Relaxed structures from a DFT study of Zn on Zr's site in ZrO2 (Pca21)

They can include metastable forms and reference structures, such as a clean host or a free molecule. Learned potentials proposed many of the starting structures, and made any amorphous part.

A periodic cell (O64ZnZr31, charge -1, net moment 1 μB), relaxed in HSE06 with forces of up to 0.10 eV/Å left:
96
Lattice="10.5722 0 0 5.2861 -10.1442 0 5.2861 0 -10.1948" pbc="T T T"
Zr 16.013 -8.964 -10.191
Zr 13.361 -6.281 -10.182
Zr 10.727 -3.876 -10.191
Zr 16.001 -3.879 -10.173
Zr 18.614 -6.223 -10.142
Zn 10.844 -8.956 -10
O 19.919 -9.973 -8.95
O 14.659 -9.972 -8.938
O 12.018 -5.243 -8.908
O 17.293 -5.237 -8.893
O 9.369 -4.897 -8.924
O 14.662 -4.903 -8.899
O 6.763 -0.222 -8.854
O 11.998 -0.178 -8.935
O 16.594 -7.93 -8.402
O 13.951 -7.286 -8.383
O 8.641 -7.24 -8.356
O 6.001 -2.867 -8.372
O 11.297 -2.869 -8.394
O 8.662 -2.212 -8.38
O 13.943 -2.211 -8.387
O 11.316 -7.918 -8.219
Zr 18.373 -8.966 -7.692
Zr 10.409 -1.186 -7.661
Zr 5.125 -1.142 -7.684
Zr 13.034 -8.956 -7.635
Zr 10.411 -6.259 -7.614
Zr 15.693 -6.265 -7.63
Zr 7.767 -3.861 -7.625
Zr 13.057 -3.878 -7.638
O 9.148 -9.952 -6.382
O 14.441 -9.972 -6.39
O 6.478 -5.235 -6.357
O 9.122 -4.89 -6.352
O 14.41 -4.899 -6.362
O 11.8 -0.178 -6.395
O 11.777 -5.24 -6.342
O 6.494 -0.175 -6.348
O 7.225 -7.937 -5.865
O 9.866 -2.203 -5.851
O 12.533 -7.964 -5.756
O 9.868 -7.255 -5.784
O 15.147 -7.264 -5.828
O 7.215 -2.861 -5.832
O 12.499 -2.862 -5.83
O 4.565 -2.189 -5.844
Zr 10.74 -8.958 -5.085
Zr 16.043 -8.964 -5.126
Zr 8.095 -6.275 -5.085
Zr 13.375 -6.255 -5.078
Zr 5.447 -3.852 -5.109
Zr 10.736 -3.869 -5.066
Zr 8.11 -1.177 -5.101
Zr 13.387 -1.174 -5.103
O 14.662 -9.957 -3.858
O 9.369 -9.982 -3.828
O 6.729 -5.234 -3.814
O 12.022 -5.245 -3.795
O 9.375 -4.905 -3.81
O 14.665 -4.888 -3.83
O 6.726 -0.19 -3.817
O 12.003 -0.154 -3.843
O 6.009 -7.913 -3.341
O 11.283 -7.949 -3.263
O 8.639 -7.279 -3.272
O 5.994 -2.867 -3.291
O 11.288 -2.869 -3.265
O 3.349 -2.21 -3.293
O 8.654 -2.231 -3.332
O 13.955 -7.262 -3.247
Zr 13.063 -8.979 -2.565
Zr 5.147 -6.234 -2.614
Zr 7.71 -8.956 -2.498
Zr 10.393 -6.271 -2.541
Zr 7.77 -3.862 -2.542
Zr 13.039 -3.877 -2.519
Zr 5.109 -1.182 -2.548
Zr 10.416 -1.14 -2.511
O 14.301 -10.108 -1.388
O 9.13 -9.959 -1.273
O 6.433 -5.261 -1.259
O 3.83 -4.968 -1.272
O 9.095 -4.917 -1.264
O 1.261 -0.253 -1.293
O 6.442 -0.145 -1.276
O 11.745 -5.249 -1.246
O 7.2 -7.897 -0.758
O 7.197 -2.867 -0.754
O 4.548 -2.22 -0.76
O 12.601 -7.938 -0.728
O 4.571 -7.408 -0.743
O 9.882 -7.275 -0.727
O 1.938 -2.91 -0.703
O 9.851 -2.236 -0.744
Zr 2.771 -1.163 -0.011
Zr 8.102 -1.168 -0.007

A periodic cell (O64ZnZr31, charge +2), relaxed in DD-RSH-CAM:
96
Lattice="10.5722 0 0 5.2861 -10.1442 0 5.2861 0 -10.1948" pbc="T T T"
Zn 10.624 -9.357 -10.182
Zr 10.717 -3.832 -10.153
Zr 8.048 -1.16 -10.194
Zr 13.343 -1.175 -10.173
Zr 18.512 -6.2 -10.064
Zr 15.989 -3.84 -10.122
O 19.889 -10.019 -8.878
O 14.643 -9.907 -8.873
O 11.988 -5.123 -8.913
O 14.663 -5.109 -8.882
O 9.34 -4.822 -8.877
O 6.692 -0.21 -8.858
O 11.99 -0.113 -8.918
O 17.327 -5.173 -8.814
O 16.552 -7.804 -8.505
O 13.129 -7.376 -8.493
O 8.812 -7.319 -8.513
O 11.307 -2.8 -8.423
O 13.957 -2.304 -8.439
O 8.647 -2.147 -8.383
O 11.724 -7.669 -8.345
O 5.994 -2.872 -8.341
Zr 18.369 -8.958 -7.673
Zr 10.348 -6.129 -7.587
Zr 13.05 -3.878 -7.576
Zr 7.788 -3.772 -7.573
Zr 5.076 -1.19 -7.64
Zr 10.421 -1.189 -7.623
Zr 13.039 -9.196 -7.511
Zr 15.828 -6.185 -7.499
O 9.081 -9.983 -6.351
O 11.762 -0.134 -6.386
O 14.41 -10.075 -6.31
O 6.474 -5.173 -6.29
O 11.753 -5.238 -6.316
O 9.101 -4.936 -6.339
O 14.401 -4.934 -6.329
O 6.426 -0.17 -6.332
O 17.731 -7.834 -6.018
O 15.049 -7.374 -5.999
O 9.838 -7.321 -5.926
O 12.472 -2.849 -5.858
O 9.846 -2.28 -5.866
O 4.527 -2.226 -5.867
O 7.195 -2.831 -5.807
O 12.504 -7.995 -5.743
Zr 16.02 -8.969 -5.12
Zr 13.384 -1.214 -5.082
Zr 10.728 -8.926 -5.041
Zr 8.101 -6.312 -5.05
Zr 13.374 -6.305 -5.04
Zr 10.75 -3.87 -5.011
Zr 5.418 -3.825 -5.042
Zr 8.111 -1.23 -4.999
O 12.032 -0.167 -3.852
O 9.379 -10.013 -3.797
O 14.712 -9.994 -3.809
O 6.766 -5.228 -3.782
O 9.41 -4.95 -3.788
O 14.707 -4.925 -3.788
O 6.749 -0.168 -3.791
O 12.072 -5.255 -3.746
O 6.133 -7.874 -3.522
O 8.723 -7.358 -3.366
O 11.316 -7.911 -3.268
O 14.067 -7.335 -3.286
O 11.341 -2.868 -3.261
O 6.037 -2.822 -3.309
O 3.385 -2.268 -3.31
O 8.719 -2.245 -3.308
Zr 7.767 -9.032 -2.606
Zr 5.25 -6.267 -2.626
Zr 13.073 -8.968 -2.542
Zr 10.405 -6.272 -2.502
Zr 13.072 -3.907 -2.474
Zr 7.764 -3.836 -2.536
Zr 5.122 -1.185 -2.514
Zr 10.434 -1.181 -2.497
O 14.321 -10.069 -1.314
O 6.47 -5.144 -1.265
O 1.273 -0.202 -1.302
O 6.427 -0.121 -1.255
O 9.103 -9.958 -1.248
O 3.832 -5.186 -1.225
O 11.69 -5.236 -1.178
O 9.103 -4.829 -1.247
O 7.005 -7.684 -1.03
O 5.578 -7.612 -0.888
O 12.557 -7.88 -0.766
O 7.164 -2.8 -0.787
O 4.492 -2.245 -0.784
O 9.663 -7.302 -0.735
O 1.929 -2.906 -0.689
O 9.865 -2.199 -0.719
Zr 8.005 -6.079 -0.057
Zr 10.709 -8.928 -0.001

A periodic cell (O64ZnZr31, charge +1, net moment 1 μB), relaxed in DD-RSH-CAM with forces of up to 0.12 eV/Å left:
96
Lattice="10.5722 0 0 5.2861 -10.1442 0 5.2861 0 -10.1948" pbc="T T T"
Zn 10.667 -9.331 -10.151
Zr 16 -8.945 -10.186
Zr 10.71 -3.872 -10.169
Zr 15.987 -3.836 -10.155
Zr 8.054 -1.17 -10.18
Zr 13.352 -1.18 -10.167
Zr 18.487 -6.205 -10.06
Zr 13.382 -6.148 -10.138
O 14.684 -9.977 -8.911
O 19.914 -10.007 -8.884
O 11.967 -5.239 -8.87
O 14.634 -4.922 -8.882
O 9.302 -4.832 -8.885
O 6.751 -0.161 -8.866
O 12.006 -0.134 -8.924
O 17.254 -5.19 -8.845
O 16.608 -7.842 -8.481
O 8.744 -7.298 -8.481
O 13.846 -7.32 -8.434
O 5.997 -2.827 -8.386
O 11.292 -2.849 -8.422
O 8.644 -2.184 -8.379
O 13.926 -2.245 -8.395
O 11.388 -7.825 -8.296
Zr 18.365 -8.96 -7.676
Zr 13.099 -9.021 -7.594
Zr 15.664 -6.259 -7.58
Zr 10.317 -6.118 -7.569
Zr 13.027 -3.862 -7.58
Zr 7.731 -3.807 -7.591
Zr 5.105 -1.164 -7.63
Zr 10.41 -1.204 -7.631
O 9.107 -9.975 -6.354
O 14.412 -10.02 -6.358
O 11.767 -0.154 -6.396
O 6.398 -5.205 -6.332
O 11.699 -5.199 -6.301
O 9.042 -4.93 -6.334
O 14.339 -4.94 -6.326
O 6.454 -0.132 -6.349
O 17.761 -7.894 -5.968
O 9.828 -7.302 -5.887
O 15.098 -7.327 -5.89
O 4.534 -2.226 -5.867
O 9.837 -2.246 -5.859
O 12.512 -7.948 -5.78
O 7.175 -2.827 -5.832
O 12.461 -2.835 -5.847
Zr 16.034 -8.969 -5.122
Zr 10.739 -8.93 -5.066
Zr 8.069 -6.321 -5.056
Zr 5.417 -3.856 -5.066
Zr 8.096 -1.194 -5.055
Zr 13.388 -1.206 -5.097
Zr 13.369 -6.291 -5.017
Zr 10.726 -3.85 -5
O 12.029 -0.17 -3.859
O 9.382 -10.005 -3.805
O 14.696 -9.988 -3.832
O 6.756 -5.227 -3.79
O 9.394 -4.939 -3.784
O 14.702 -4.911 -3.779
O 6.744 -0.166 -3.804
O 12.063 -5.236 -3.749
O 6.131 -7.883 -3.486
O 11.33 -7.9 -3.299
O 8.706 -7.349 -3.349
O 6.029 -2.837 -3.308
O 3.375 -2.254 -3.314
O 8.693 -2.244 -3.333
O 14.055 -7.322 -3.25
O 11.328 -2.865 -3.248
Zr 7.766 -9.036 -2.605
Zr 5.255 -6.261 -2.614
Zr 13.068 -8.968 -2.543
Zr 10.395 -6.275 -2.519
Zr 13.076 -3.901 -2.477
Zr 7.766 -3.847 -2.52
Zr 5.119 -1.2 -2.527
Zr 10.414 -1.168 -2.511
O 14.315 -10.074 -1.326
O 9.096 -9.971 -1.252
O 6.471 -5.156 -1.257
O 1.262 -0.215 -1.31
O 6.418 -0.126 -1.261
O 3.832 -5.193 -1.219
O 11.698 -5.233 -1.204
O 9.103 -4.872 -1.235
O 7.043 -7.707 -0.968
O 5.609 -7.61 -0.882
O 12.567 -7.896 -0.762
O 9.733 -7.31 -0.767
O 7.171 -2.816 -0.764
O 4.502 -2.279 -0.798
O 1.937 -2.912 -0.697
O 9.847 -2.205 -0.741

A periodic cell (O64ZnZr31), relaxed in DD-RSH-CAM with forces of up to 0.14 eV/Å left:
96
Lattice="10.5722 0 0 5.2861 -10.1442 0 5.2861 0 -10.1948" pbc="T T T"
Zr 15.993 -8.942 -10.182
Zr 10.709 -3.871 -10.154
Zr 15.997 -3.825 -10.151
Zr 8.051 -1.161 -10.19
Zr 13.351 -1.171 -10.175
Zr 18.498 -6.201 -10.066
Zr 13.398 -6.144 -10.123
Zn 10.716 -9.207 -9.975
O 14.668 -9.98 -8.937
O 19.89 -10.028 -8.888
O 12.013 -5.21 -8.886
O 9.351 -4.896 -8.9
O 14.66 -4.906 -8.888
O 6.756 -0.208 -8.854
O 11.994 -0.139 -8.925
O 17.273 -5.188 -8.849
O 16.618 -7.859 -8.475
O 8.699 -7.305 -8.48
O 13.953 -7.296 -8.439
O 6.003 -2.838 -8.375
O 11.294 -2.837 -8.416
O 8.659 -2.217 -8.407
O 13.933 -2.249 -8.397
O 11.34 -7.912 -8.216
Zr 18.361 -8.967 -7.675
Zr 13.012 -8.929 -7.619
Zr 10.401 -6.28 -7.608
Zr 15.677 -6.269 -7.596
Zr 13.03 -3.861 -7.588
Zr 7.772 -3.836 -7.582
Zr 5.112 -1.169 -7.63
Zr 10.386 -1.186 -7.642
O 9.103 -9.982 -6.351
O 14.401 -9.998 -6.377
O 11.759 -0.162 -6.397
O 6.428 -5.211 -6.333
O 11.721 -5.228 -6.316
O 9.07 -4.929 -6.331
O 14.364 -4.925 -6.34
O 6.456 -0.152 -6.333
O 17.763 -7.901 -5.956
O 15.109 -7.303 -5.875
O 4.53 -2.227 -5.862
O 9.827 -2.243 -5.873
O 12.518 -7.944 -5.753
O 9.827 -7.297 -5.841
O 7.183 -2.829 -5.841
O 12.459 -2.849 -5.841
Zr 16.022 -8.966 -5.132
Zr 10.736 -8.943 -5.074
Zr 8.077 -6.304 -5.072
Zr 5.431 -3.859 -5.08
Zr 8.094 -1.172 -5.074
Zr 13.376 -1.206 -5.097
Zr 13.375 -6.268 -5.03
Zr 10.713 -3.871 -5.035
O 12.019 -0.166 -3.857
O 9.373 -10.001 -3.811
O 14.691 -9.981 -3.841
O 6.75 -5.223 -3.794
O 12.051 -5.234 -3.759
O 9.389 -4.932 -3.788
O 14.696 -4.902 -3.796
O 6.739 -0.163 -3.801
O 6.104 -7.89 -3.472
O 11.309 -7.908 -3.289
O 8.683 -7.336 -3.334
O 11.311 -2.86 -3.258
O 6.017 -2.834 -3.316
O 3.362 -2.242 -3.312
O 8.678 -2.23 -3.334
O 14.039 -7.306 -3.248
Zr 7.745 -9.027 -2.602
Zr 5.249 -6.246 -2.618
Zr 13.064 -8.959 -2.545
Zr 10.381 -6.276 -2.526
Zr 13.057 -3.891 -2.489
Zr 7.763 -3.835 -2.523
Zr 5.116 -1.196 -2.529
Zr 10.407 -1.154 -2.496
O 14.291 -10.085 -1.342
O 9.087 -9.966 -1.265
O 6.456 -5.137 -1.266
O 1.247 -0.189 -1.293
O 6.403 -0.117 -1.261
O 3.816 -5.181 -1.241
O 11.691 -5.229 -1.211
O 9.097 -4.87 -1.233
O 7.041 -7.692 -0.955
O 5.605 -7.577 -0.864
O 12.572 -7.894 -0.764
O 9.746 -7.307 -0.774
O 7.175 -2.806 -0.772
O 4.509 -2.275 -0.802
O 1.932 -2.9 -0.712
O 9.846 -2.204 -0.739

A periodic cell (O64ZnZr31, charge -2), relaxed in DD-RSH-CAM:
96
Lattice="10.5722 0 0 5.2861 -10.1442 0 5.2861 0 -10.1948" pbc="T T T"
Zr 16.001 -8.953 -10.182
Zr 13.361 -6.277 -10.179
Zr 18.698 -6.3 -10.176
Zr 10.72 -3.863 -10.177
Zr 16.029 -3.894 -10.166
Zr 8.036 -1.156 -10.188
Zr 13.385 -1.183 -10.18
Zn 10.749 -8.801 -10.031
O 14.667 -9.994 -8.923
O 19.932 -9.983 -8.939
O 12.045 -5.218 -8.904
O 17.326 -5.235 -8.898
O 9.402 -4.915 -8.905
O 14.689 -4.914 -8.893
O 12.015 -0.165 -8.926
O 6.777 -0.206 -8.836
O 16.595 -7.929 -8.406
O 8.656 -7.276 -8.37
O 13.963 -7.305 -8.417
O 6.019 -2.849 -8.403
O 11.315 -2.845 -8.404
O 8.671 -2.243 -8.405
O 13.959 -2.227 -8.395
O 11.336 -7.892 -8.254
Zr 18.362 -8.971 -7.672
Zr 5.135 -1.142 -7.679
Zr 13.029 -8.95 -7.628
Zr 10.415 -6.263 -7.605
Zr 15.707 -6.27 -7.632
Zr 7.766 -3.88 -7.628
Zr 13.063 -3.875 -7.623
Zr 10.397 -1.194 -7.649
O 9.121 -9.979 -6.376
O 14.404 -10.001 -6.375
O 6.451 -5.226 -6.353
O 14.391 -4.92 -6.353
O 11.768 -0.167 -6.387
O 11.752 -5.218 -6.345
O 9.093 -4.916 -6.343
O 6.462 -0.155 -6.336
O 7.216 -7.925 -5.874
O 15.136 -7.301 -5.868
O 7.204 -2.849 -5.854
O 4.561 -2.222 -5.858
O 9.854 -2.23 -5.871
O 12.515 -7.939 -5.788
O 9.857 -7.283 -5.812
O 12.492 -2.847 -5.847
Zr 16.038 -8.964 -5.108
Zr 10.743 -8.95 -5.068
Zr 8.088 -6.28 -5.063
Zr 13.395 -6.269 -5.059
Zr 5.447 -3.873 -5.071
Zr 10.734 -3.869 -5.057
Zr 8.104 -1.197 -5.078
Zr 13.397 -1.188 -5.09
O 9.406 -10.01 -3.823
O 14.702 -9.99 -3.843
O 6.784 -5.204 -3.811
O 12.053 -5.225 -3.805
O 9.416 -4.93 -3.803
O 14.7 -4.936 -3.798
O 6.763 -0.163 -3.802
O 12.04 -0.142 -3.842
O 6.016 -7.906 -3.351
O 8.668 -2.259 -3.352
O 11.29 -7.928 -3.29
O 8.658 -7.303 -3.298
O 13.94 -7.304 -3.3
O 6.012 -2.838 -3.307
O 11.305 -2.848 -3.294
O 3.37 -2.233 -3.314
Zr 7.714 -8.952 -2.487
Zr 13.056 -8.969 -2.523
Zr 5.115 -6.314 -2.469
Zr 10.404 -6.277 -2.524
Zr 7.771 -3.87 -2.528
Zr 13.05 -3.877 -2.516
Zr 5.117 -1.189 -2.525
Zr 10.425 -1.158 -2.488
O 8.981 -0.005 -1.388
O 9.102 -9.97 -1.263
O 6.444 -5.2 -1.257
O 11.746 -5.239 -1.263
O 3.812 -4.901 -1.251
O 9.091 -4.929 -1.261
O 1.239 -0.227 -1.292
O 6.409 -0.142 -1.263
O 7.204 -7.859 -0.804
O 4.508 -7.28 -0.769
O 7.183 -2.838 -0.768
O 9.843 -2.265 -0.754
O 4.537 -2.219 -0.766
O 12.477 -7.942 -0.747
O 9.851 -7.286 -0.749
O 1.917 -2.874 -0.737

A periodic cell (O64ZnZr31, charge -1, net moment 1 μB), relaxed in DD-RSH-CAM with forces of up to 0.15 eV/Å left:
96
Lattice="10.5722 0 0 5.2861 -10.1442 0 5.2861 0 -10.1948" pbc="T T T"
Zr 16.008 -8.958 -10.176
Zr 13.364 -6.287 -10.166
Zr 10.723 -3.866 -10.173
Zr 16.002 -3.873 -10.156
Zr 8.051 -1.166 -10.193
Zr 13.385 -1.177 -10.186
Zr 18.609 -6.231 -10.128
Zn 10.856 -8.962 -9.99
O 14.684 -9.993 -8.929
O 19.94 -9.993 -8.942
O 12.041 -5.224 -8.902
O 17.319 -5.219 -8.885
O 9.398 -4.921 -8.921
O 14.689 -4.922 -8.891
O 12.024 -0.158 -8.926
O 6.781 -0.202 -8.843
O 16.614 -7.908 -8.428
O 8.656 -7.261 -8.374
O 13.969 -7.309 -8.405
O 6.015 -2.847 -8.392
O 11.313 -2.845 -8.414
O 8.677 -2.235 -8.407
O 13.96 -2.24 -8.413
O 11.337 -7.895 -8.252
Zr 18.375 -8.961 -7.675
Zr 5.127 -1.148 -7.672
Zr 13.037 -8.947 -7.618
Zr 10.412 -6.268 -7.601
Zr 15.699 -6.273 -7.617
Zr 7.772 -3.857 -7.614
Zr 13.059 -3.874 -7.625
Zr 10.409 -1.192 -7.646
O 9.122 -9.973 -6.371
O 14.413 -9.992 -6.379
O 6.45 -5.214 -6.351
O 14.383 -4.92 -6.358
O 11.773 -0.161 -6.386
O 11.749 -5.223 -6.333
O 9.094 -4.911 -6.347
O 6.464 -0.152 -6.339
O 7.209 -7.915 -5.886
O 7.196 -2.839 -5.857
O 12.484 -2.841 -5.853
O 4.549 -2.213 -5.867
O 9.845 -2.227 -5.874
O 12.52 -7.942 -5.777
O 9.85 -7.28 -5.81
O 15.131 -7.289 -5.85
Zr 10.736 -8.954 -5.068
Zr 16.042 -8.96 -5.111
Zr 8.092 -6.281 -5.071
Zr 13.374 -6.26 -5.063
Zr 10.732 -3.862 -5.054
Zr 5.445 -3.849 -5.094
Zr 8.103 -1.182 -5.086
Zr 13.381 -1.179 -5.085
O 14.688 -9.979 -3.85
O 9.399 -10.007 -3.823
O 6.75 -5.223 -3.8
O 12.048 -5.224 -3.786
O 9.401 -4.923 -3.805
O 14.69 -4.906 -3.826
O 6.751 -0.172 -3.81
O 12.026 -0.133 -3.832
O 6.025 -7.894 -3.358
O 8.666 -2.252 -3.354
O 11.298 -7.923 -3.287
O 8.658 -7.304 -3.299
O 13.971 -7.284 -3.264
O 6.008 -2.845 -3.312
O 11.301 -2.845 -3.288
O 3.363 -2.229 -3.314
Zr 13.057 -8.975 -2.551
Zr 5.153 -6.232 -2.608
Zr 7.716 -8.948 -2.482
Zr 10.393 -6.273 -2.527
Zr 7.773 -3.857 -2.53
Zr 13.04 -3.865 -2.502
Zr 5.113 -1.187 -2.532
Zr 10.417 -1.149 -2.494
O 14.277 -10.129 -1.385
O 9.104 -9.978 -1.264
O 3.801 -4.984 -1.27
O 9.069 -4.935 -1.258
O 1.229 -0.226 -1.275
O 6.416 -0.126 -1.267
O 6.405 -5.238 -1.249
O 11.719 -5.231 -1.239
O 7.204 -7.874 -0.784
O 12.583 -7.92 -0.751
O 9.872 -7.295 -0.751
O 7.182 -2.844 -0.778
O 9.836 -2.257 -0.765
O 4.53 -2.241 -0.781
O 4.575 -7.403 -0.748
O 1.921 -2.885 -0.724
